Computed values

Formula  Symmetry  Case  experiment  Method  Remark  Result
Mn2ZnAl  P4/mmm  shear strain of +0.75% between the [110] and [001] directions  -  DFT-PBEsol  -  magnetic moment 1.25 μB per atom
Fe3Ni2  P4/mmm  -  -  SevenNet-0 (machine-learned potential)  -  formation energy -0.03 eV per atom
SnSb2Te4  -  two-dimensional crystal, +0.8% in-plane biaxial strain  -  DFT-PBE  -  electron affinity (EA) 4.43 eV
Mg2Sb  Fm-3m  -  -  DFT-r2SCAN  -  atomic volume 26.9 Å³/atom
ordered RuCl2.5Br0.5  Amm2  ε_biax = +1.5% in the (001) plane  -  PBE+D3(BJ)  doubtful  energy relative to the unstrained structure 1.955 meV/atom
Si2GeO6  C222  uniaxial strain ∥ [100]: +2%  -  PBE0@PBE  -  calculated band gap 7.31 eV
Ti2Nb3CrN6  P3m1  uniaxial strain ∥ [11-20]: +2%  -  DFT-r2SCAN  -  mean density of states in a window of roughly ±0.4 eV centred on EF 0.392 states/eV per atom; spin polarisation of the electronic states near the Fermi level -4.18 %; maximum local spin moment 2.583 μB
ordered Mg0.5Zn0.5S0.5Se0.5  R3m  -  -  RPBE  -  G_VRH 20.19 GPa; Hill Young's modulus EH 53.91 GPa; single-crystal elastic constant C11 90.12 GPa; single-crystal elastic constant C12 41.20 GPa; single-crystal elastic constant C13 34.03 GPa
half-Heusler HfNiPb  -  -  -  DFT-PBE  -  G_VRH 64.83 GPa; Hill Young's modulus EH 163.6 GPa; single-crystal elastic constant C11 210.6 GPa; single-crystal elastic constant C12 66.44 GPa; single-crystal elastic constant C44 60.40 GPa
Cu3Sb2P4  P-43m  -  -  DFT-PBEsol  -  calculated band gap 0.00 eV
phenacite-type Ge3N4  -  -  -  DFT-PBEsol  doubtful  harmonic mean of the directional hole effective masses 6.217 mₑ
MnB2  P6/mmm  ε_biax = +1.5% in the (0001) plane  unstrained MnB2 (AlB2 type, P6/mmm): saturation moment per atom = 0.0633 μB  DFT (LDA)  -  magnetic moment 0.00 μB per atom
hcp Fe  -  [11-20] axis strained by +3%, remaining dimensions unchanged  -  DFT-PBE  doubtful  lowest q = 0 optical phonon frequency ν_opt (minus sign if imaginary) 225.8 cm⁻¹
ordered ZrSe1.5Te0.5  P3m1  -  -  optB88-vdW  -  mean density of states in a window of roughly ±0.2 eV centred on EF 0.235 states/eV per atom
ordered Na0.5Li0.5Ta0.5Nb0.5O3  R3  ε_biax = +1% in the (10-10) plane  -  DFT-PBE  -  calculated minimum vertical band gap 3.183 eV
BiSbTe3  -  two-dimensional crystal, +0.75% in-plane biaxial strain  -  DFT-PBE  -  ionisation energy 5.16 eV
ordered Mg0.5Zn0.5O  P-6m2  ε_biax = -1% in the (10-10) plane  -  DFT-PBEsol  -  energy relative to the unstrained structure 1.273 meV/atom; half-trace of the in-plane stress tensor (compression negative) -1.690 GPa
Ti2Nb3VN6  P3m1  ε_biax = +3% in the (0001) plane  -  DFT-PBEsol  -  atomic volume 10.0 Å³/atom
ordered Hg0.5Zn0.5Se0.5Te0.5  P3m1  ε_biax = +3% in the (11-20) plane  -  DFT-PBEsol  -  atomic volume 29.3 Å³/atom
In  P63/mmc  -  In (I4/mmm): band gap = 0 eV (a metal, no gap)  PBE+D3  -  calculated band gap 0.00 eV
W2MoN3  P3m1  -  -  rVV10+SOC  -  mean density of states in a window of roughly ±0.4 eV centred on EF 0.683 states/eV per atom
Ta4AlC3 MAX phase  -  ε_biax = +1.2% in the (0001) plane  unstrained Ta4AlC3 (P63/mmc): volume = 12.64 Å³/atom (293 K, diffraction)  CHGNet 0.3.0 (machine-learned potential)  -  atomic volume 12.9 Å³/atom
Ge3Si7  Cm  +1.5% shear strain between [001] and [010]  -  DFT (LDA)  -  energy relative to the unstrained structure 0.789 meV/atom; shear stress 0.823 GPa
GaAlAsSb  R3m  on the lattice of GaAlPSb  -  PBE+D4  without LO-TO splitting  highest Γ-point phonon frequency 355 cm⁻¹